Calculated properties

[r²SCAN] Y2S in P4/nmm, on the lattice of Sc2S: density of states within about 0.2 eV of the Fermi energy = 0.550 states/eV per atom, orientationally averaged unscreened plasma frequency = 3.269 eV, intraband plasma energy for polarisation parallel to the basal plane = 3.453 eV, Drude plasma energy ħω_p along the c axis = 2.867 eV, ρ × λ (directional average) = 22.24 10⁻¹⁶ Ω m², bulk resistivity × MFP, basal plane = 20.30 10⁻¹⁶ Ω m²
[HSE06] CdMg5O6 in Amm2: calculated band-gap energy = 3.01 eV
[HSEsol] MoNi2 in Fd-3m, fixed NbNi2 cell: density of states within about 0.2 eV of the Fermi energy = 0.469 states/eV per atom, spin polarization ratio near the Fermi energy = -11.66 %, maximum local spin moment = 0.904 Bohr magnetons
[HISS] AsGaIn3PSb2 in Cm, -1.5% biaxial strain parallel to (001), zero out-of-plane strain: calculated lowest direct bandgap = 0.589 eV, E_strained − E_unstrained = 5.986 meV/atom, mean biaxial stress (tension positive) = -2.314 GPa
[HSE06] Ag2Al2La in I4/mmm: calculated band-gap energy = 0.00 eV
[PBEsol] Au2Al2SeS3 in Cm: calculated band-gap energy = 2.02 eV
[MACE-MPA-0+D3(BJ) (machine-learned potential)] AgAuGa2Se4 in P2/m: polycrystalline transverse sound velocity = 0.995 km s⁻¹, Θ_D (elastic) = 108.8 K
[r²SCAN] Au2BrCs6I3 in C2: maximum zone-centre vibrational frequency of the computational cell = 78.42 cm^-1, E_mix (ref. Cs3AuI2 and Cs3AuBr2, both Immm) = 2.366 meV/atom
[HISS] CoAlRuCu in I4/mmm: density of states within about 0.4 eV of the Fermi energy = 0.315 states/eV per atom, spin polarization ratio near the Fermi energy = 6.49 %, maximum zone-centre vibrational frequency of the computational cell = 337.5 cm^-1, maximum local spin moment = 1.898 Bohr magnetons
[HSE06] Nb2Pt in I4/mcm, -0.8% biaxial strain parallel to (001): calculated band-gap energy = 0.00 eV; vs experiment: unstrained Nb2Pt (P42/mnm): band gap 0 eV (a metal, no gap)
[HSE06] O4SnZr in I4_1md: D_calc = 6.102 g/cm3, ⟨d_NN⟩ = 2.067 angstrom, cell length a = 6.795 angstrom, c lattice constant = 6.457 angstrom, mean Sn-site bond distance (CN = 6) = 2.070 angstrom
[r²SCAN] CsLuSe2 in P6_3/mmc, fixed CsLuS2 cell (remark: without LO-TO splitting): highest Γ-point phonon frequency = 219 cm^-1
[r²SCAN] OP2Zr2 in C2/m, -3% biaxial strain parallel to (100): lowest optical-branch frequency at the BZ center (negative for an imaginary mode) = 109.3 cm^-1
[LDA (VWN)] Cl2Cu2I2Zn in Cmm2: hole effective mass m_h* harmonically averaged over directions = 0.857 m₀
[SevenNet-0 (machine-learned potential)] Sr2ZnTeO6 in C2/m: cell volume per atom = 13.1 Å3/atom
[TASK] tetragonal O3SrTi in I4/mcm, uniaxial strain ε = +1% along [100]: calculated lowest direct bandgap = 2.671 eV; vs experiment: unstrained O3SrTi (I4/mcm): band gap 3.2 eV (single crystal, 4.2 K, spectroscopic ellipsometry)